{"formula": "cubic lithium iodide", "xc": "r²SCAN", "modulus of rigidity (G) [GPa]": 14, "Young's modulus of elasticity [GPa]": 34, "observed": "shear modulus 10.89 GPa (NaCl structure, polycrystal, 298 K, Voigt-Reuss-Hill average of single-crystal constants, from single-crystal elastic constants), Young's modulus 27.45 GPa (NaCl structure, polycrystal, 298 K, Voigt-Reuss-Hill average of single-crystal constants, from single-crystal elastic constants)"}
{"formula": "Sr4NiRe2O12", "sg": "R-3m", "xc": "r²SCAN", "atomic volume [Å³ per atom]": 12, "observed": "volume 12.41 Å³/atom (diffraction)"}
{"formula": "CaTi3O7", "sg": "Pnma", "xc": "r²SCAN+U", "formation energy from the elements [eV atom⁻¹]": -3.3}
{"formula": "Ni3Ca5", "sg": "C2/m, No. 12", "case": "(100) face, no spin", "xc": "r²SCAN", "work function Φ [eV]": 2.5}
{"formula": "Mo3Fe2AgO12", "sg": "P-1, No. 2", "xc": "r²SCAN+U", "density [g/cm³]": 4.52, "formation energy ΔEcp relative to the most competing phases [meV atom⁻¹]": 19}
{"formula": "PdMg3Y", "sg": "P21/m, No. 11", "xc": "the RPA on formation and cohesion (on r²SCAN's orbitals)", "RPA cohesive energy [eV atom⁻¹]": 2.79, "ΔEf^RPA [eV atom⁻¹]": -0.40}
{"formula": "Mg4Te3Se", "sg": "Pm-3m", "xc": "derived from diffusion Monte Carlo on cohesion (with LDA's fixed nodes) and from the RPA on formation and cohesion (on r²SCAN's orbitals)", "cohesive energy missed by the RPA [eV atom⁻¹]": 0.17}
{"formula": "PtCo4", "sg": "I4/m, No. 87", "case": "(100) face", "xc": "r²SCAN", "specific surface energy [J m⁻²]": 2.3}
{"formula": "Nd2Ti3O8Cl2", "sg": "Pbcn", "xc": "r²SCAN+rVV10", "formation energy from the elements [eV atom⁻¹]": -3.4}
{"formula": "Al2ZnSe2S2", "sg": "Imma, No. 74", "case": "(101) face", "xc": "r²SCAN", "specific surface energy [J m⁻²]": 0.5}
{"formula": "TiGe", "sg": "Pnma, No. 62", "case": "(110) face", "xc": "r²SCAN", "specific surface energy [J m⁻²]": 1.4}
{"formula": "Pt4Si", "sg": "P4/nmm, No. 129", "case": "(001) face", "xc": "r²SCAN", "specific surface energy [J m⁻²]": 1.8}
{"formula": "MoYO3", "sg": "Pnma, No. 62", "xc": "r²SCAN+U, by a search for non-collinear orders", "net magnetic moment (non-collinear calculation) [μB per formula unit]": 0.00}
{"formula": "KSrBr3", "sg": "R-3", "xc": "diffusion Monte Carlo on cohesion (with LDA's fixed nodes)", "diffusion Monte Carlo cohesive energy [eV atom⁻¹]": 3.65}
{"formula": "CdCsAs", "sg": "P4/nmm, No. 129", "xc": "r²SCAN+rVV10", "bulk modulus K [GPa]": 26}
{"formula": "Rb2Sb2Te5", "sg": "P-1", "xc": "G₀W₀@r²SCAN", "offset of the lowest direct bandgap above the fundamental bandgap in one-shot GW before excitonic corrections [eV]": 0.26}